Calculated properties

When Cd<sub>2</sub>Se<sub>7</sub>O<sub>16</sub> in No. 1 (temperature: 300) is calculated with Boltzmann equation in the hybrid HSE06, the orientationally averaged κ<sub>ph</sub> at T = 300 K from the BTE with HSE06 force constants is 0.57 W m⁻¹ K⁻¹, the lattice contribution to the thermal conductivity at 300 K, minimized over direction (Boltzmann equation, HSE06 hybrid functional) is 0.47 W m⁻¹ K⁻¹, the κ<sub>ph</sub> anisotropy ratio (max/min, 300 K, HSE06-BTE) is 1.50, the mode-averaged relative phonon linewidth ⟨Γ/ω⟩ (HSE06 + BTE, 300 K) is 7.28 % and the coherence fraction κ<sub>C</sub>/κ<sub>L</sub> at 300 K (HSE06, BTE) is 57.53 %. Measurements on ZnS (zincblende, F-43m) find a thermal conductivity of 0.26 W/(cm K) (300 K). We ran Boltzmann equation in the hybrid HSE06 on 4H-ZnS in No. 186 (temperature: 300) and found that its orientationally averaged κ<sub>ph</sub> at T = 300 K from the BTE with HSE06 force constants is 30.16 W m⁻¹ K⁻¹, its HSE06 lattice thermal conductivity along the least conductive direction at 300 K is 29.3 W m⁻¹ K⁻¹, its κ<sub>ph</sub> anisotropy ratio (max/min, 300 K, HSE06-BTE) is 1.05, its mode-averaged relative phonon linewidth ⟨Γ/ω⟩ (HSE06 + BTE, 300 K) is 1.90 % and its coherence fraction κ<sub>C</sub>/κ<sub>L</sub> at 300 K (HSE06, BTE) is 1.00 %. We ran Boltzmann equation in the hybrid HSE06 on RaNiO3 in P63/mmc (temperature: 300) and found that its orientationally averaged κ<sub>ph</sub> at T = 300 K from the BTE with HSE06 force constants is 16.99 W m⁻¹ K⁻¹, its lattice contribution to the thermal conductivity at 300 K, minimized over direction (Boltzmann equation, HSE06 hybrid functional) is 1.83 W m⁻¹ K⁻¹, its κ<sub>ph</sub> anisotropy ratio (max/min, 300 K, HSE06-BTE) is 25.86, its mode-averaged relative phonon linewidth ⟨Γ/ω⟩ (HSE06 + BTE, 300 K) is 2.39 % and its coherence fraction κ<sub>C</sub>/κ<sub>L</sub> at 300 K (HSE06, BTE) is 1.77 %. When TiGeO4 in Cmmm (temperature: 300) is calculated with Boltzmann equation in the hybrid HSE06, the orientationally averaged κ<sub>ph</sub> at T = 300 K from the BTE with HSE06 force constants is 18.65 W m⁻¹ K⁻¹, the HSE06 lattice thermal conductivity along the least conductive direction at 300 K is 13.6 W m⁻¹ K⁻¹, the κ<sub>ph</sub> anisotropy ratio (max/min, 300 K, HSE06-BTE) is 1.99, the mode-averaged relative phonon linewidth ⟨Γ/ω⟩ (HSE06 + BTE, 300 K) is 2.46 % and the coherence fraction κ<sub>C</sub>/κ<sub>L</sub> at 300 K (HSE06, BTE) is 2.67 %. When CdZnTeS in P3m1 (temperature: 300) is calculated with Boltzmann equation in the hybrid HSE06, the orientationally averaged κ<sub>ph</sub> at T = 300 K from the BTE with HSE06 force constants is 10.91 W m⁻¹ K⁻¹, the lattice contribution to the thermal conductivity at 300 K, minimized over direction (Boltzmann equation, HSE06 hybrid functional) is 9.69 W m⁻¹ K⁻¹, the κ<sub>ph</sub> anisotropy ratio (max/min, 300 K, HSE06-BTE) is 1.19, the mode-averaged relative phonon linewidth ⟨Γ/ω⟩ (HSE06 + BTE, 300 K) is 1.13 % and the coherence fraction κ<sub>C</sub>/κ<sub>L</sub> at 300 K (HSE06, BTE) is 0.31 %. Measurements on CuAlO2 (R-3m) find a thermal conductivity of 3.5 W/(m K) (delafossite, 298 K, bulk material). When delafossite CuAlO<sub>2</sub> in No. 166 (temperature: 300) is calculated with Boltzmann equation in the hybrid HSE06, the orientationally averaged κ<sub>ph</sub> at T = 300 K from the BTE with HSE06 force constants is 60.74 W m⁻¹ K⁻¹, the lattice contribution to the thermal conductivity at 300 K, minimized over direction (Boltzmann equation, HSE06 hybrid functional) is 52.94 W m⁻¹ K⁻¹, the κ<sub>ph</sub> anisotropy ratio (max/min, 300 K, HSE06-BTE) is 1.44, the mode-averaged relative phonon linewidth ⟨Γ/ω⟩ (HSE06 + BTE, 300 K) is 0.87 % and the coherence fraction κ<sub>C</sub>/κ<sub>L</sub> at 300 K (HSE06, BTE) is 0.24 %. We ran Boltzmann equation in the hybrid HSE06 on Mo2O3 in P6322 (temperature: 300) (remark: without scattering by electrons or spins, k-mesh untested) and found that its orientationally averaged κ<sub>ph</sub> at T = 300 K from the BTE with HSE06 force constants is 10.96 W m⁻¹ K⁻¹, its lattice contribution to the thermal conductivity at 300 K, minimized over direction (Boltzmann equation, HSE06 hybrid functional) is 5.99 W m⁻¹ K⁻¹ and its κ<sub>ph</sub> anisotropy ratio (max/min, 300 K, HSE06-BTE) is 3.49. We ran Boltzmann equation in the hybrid HSE06 on Ba<sub>4</sub>LuYGa<sub>2</sub>O<sub>10</sub> in No. 2 (temperature: 300) and found that its orientationally averaged κ<sub>ph</sub> at T = 300 K from the BTE with HSE06 force constants is 1.83 W m⁻¹ K⁻¹, its lattice contribution to the thermal conductivity at 300 K, minimized over direction (Boltzmann equation, HSE06 hybrid functional) is 1.54 W m⁻¹ K⁻¹, its κ<sub>ph</sub> anisotropy ratio (max/min, 300 K, HSE06-BTE) is 1.32, its mean phonon Γ/ω (HSE06, 300 K) is 3.9 % and its coherence fraction κ<sub>C</sub>/κ<sub>L</sub> at 300 K (HSE06, BTE) is 23.83 %. We ran Boltzmann equation in the hybrid HSE06 on PbBiMnO<sub>4</sub> in No. 14 (temperature: 300) (remark: without scattering by spins) and found that its orientationally averaged κ<sub>ph</sub> at T = 300 K from the BTE with HSE06 force constants is 0.98 W m⁻¹ K⁻¹, its lattice contribution to the thermal conductivity at 300 K, minimized over direction (Boltzmann equation, HSE06 hybrid functional) is 0.63 W m⁻¹ K⁻¹ and its κ<sub>ph</sub> anisotropy ratio (max/min, 300 K, HSE06-BTE) is 2.55. When PdCr<sub>2</sub>F<sub>8</sub> in No. 2 (temperature: 300) is calculated with Boltzmann equation in the hybrid HSE06 (remark: without scattering by spins), the orientationally averaged κ<sub>ph</sub> at T = 300 K from the BTE with HSE06 force constants is 5.88 W m⁻¹ K⁻¹, the HSE06 lattice thermal conductivity along the least conductive direction at 300 K is 3.43 W m⁻¹ K⁻¹ and the HSE06 anisotropy ratio (max/min) of the lattice thermal conductivity at 300 K is 2.1. When ZnMnS2 in I-42d (temperature: 300) is calculated with Boltzmann equation in the hybrid HSE06 (remark: without scattering by spins), the orientationally averaged κ<sub>ph</sub> at T = 300 K from the BTE with HSE06 force constants is 24.25 W m⁻¹ K⁻¹, the HSE06 lattice thermal conductivity along the least conductive direction at 300 K is 23.3 W m⁻¹ K⁻¹ and the κ<sub>ph</sub> anisotropy ratio (max/min, 300 K, HSE06-BTE) is 1.13. We ran Boltzmann equation in the hybrid HSE06 on AgPtRhO4 in P2/m (temperature: 300) and found that its orientationally averaged κ<sub>ph</sub> at T = 300 K from the BTE with HSE06 force constants is 56.64 W m⁻¹ K⁻¹, its HSE06 lattice thermal conductivity along the least conductive direction at 300 K is 20.63 W m⁻¹ K⁻¹, its HSE06 anisotropy ratio (max/min) of the lattice thermal conductivity at 300 K is 4.2, its mean phonon Γ/ω (HSE06, 300 K) is 1.1 % and its coherence fraction κ<sub>C</sub>/κ<sub>L</sub> at 300 K (HSE06, BTE) is 0.00 %. We ran Boltzmann equation in the hybrid HSE06 on calcite-type GaBO<sub>3</sub> (temperature: 300) and found that its orientationally averaged κ<sub>ph</sub> at T = 300 K from the BTE with HSE06 force constants is 15.65 W m⁻¹ K⁻¹, its HSE06 lattice thermal conductivity along the least conductive direction at 300 K is 15.5 W m⁻¹ K⁻¹, its κ<sub>ph</sub> anisotropy ratio (max/min, 300 K, HSE06-BTE) is 1.02, its mode-averaged relative phonon linewidth ⟨Γ/ω⟩ (HSE06 + BTE, 300 K) is 1.16 % and its coherence fraction κ<sub>C</sub>/κ<sub>L</sub> at 300 K (HSE06, BTE) is 2.57 %. Experiment gives VO2 (P21/c) a thermal conductivity of 3.5 W/(m K) (polycrystal, 99% dense, 295 K, laser flash). We ran Boltzmann equation in the hybrid HSE06 on VO<sub>2</sub> in No. 87 (temperature: 300) (remark: without scattering by spins) and found that its orientationally averaged κ<sub>ph</sub> at T = 300 K from the BTE with HSE06 force constants is 11.99 W m⁻¹ K⁻¹, its HSE06 lattice thermal conductivity along the least conductive direction at 300 K is 8.72 W m⁻¹ K⁻¹ and its HSE06 anisotropy ratio (max/min) of the lattice thermal conductivity at 300 K is 2.1. When ScAlO3 in R3c (temperature: 300, grain: 20) is calculated with Boltzmann equation in the hybrid HSE06, the orientationally averaged κ<sub>ph</sub> at T = 300 K from the BTE with HSE06 force constants is 15.27 W m⁻¹ K⁻¹, the lattice contribution to the thermal conductivity at 300 K, minimized over direction (Boltzmann equation, HSE06 hybrid functional) is 14.90 W m⁻¹ K⁻¹, the κ<sub>ph</sub> anisotropy ratio (max/min, 300 K, HSE06-BTE) is 1.04, the mode-averaged relative phonon linewidth ⟨Γ/ω⟩ (HSE06 + BTE, 300 K) is 1.30 %, the coherence fraction κ<sub>C</sub>/κ<sub>L</sub> at 300 K (HSE06, BTE) is 3.24 % and the HSE06 mean lattice thermal conductivity κ<sub>lat</sub> at 300 K including boundary scattering in 20 nm grains is 5.5 W m⁻¹ K⁻¹. We ran Boltzmann equation in the hybrid HSE06 on BaDyAgTe<sub>3</sub> in No. 63 (temperature: 300) and found that its orientationally averaged κ<sub>ph</sub> at T = 300 K from the BTE with HSE06 force constants is 1.06 W m⁻¹ K⁻¹, its lattice contribution to the thermal conductivity at 300 K, minimized over direction (Boltzmann equation, HSE06 hybrid functional) is 0.72 W m⁻¹ K⁻¹, its κ<sub>ph</sub> anisotropy ratio (max/min, 300 K, HSE06-BTE) is 2.15, its mode-averaged relative phonon linewidth ⟨Γ/ω⟩ (HSE06 + BTE, 300 K) is 2.59 % and its coherence fraction κ<sub>C</sub>/κ<sub>L</sub> at 300 K (HSE06, BTE) is 9.97 %.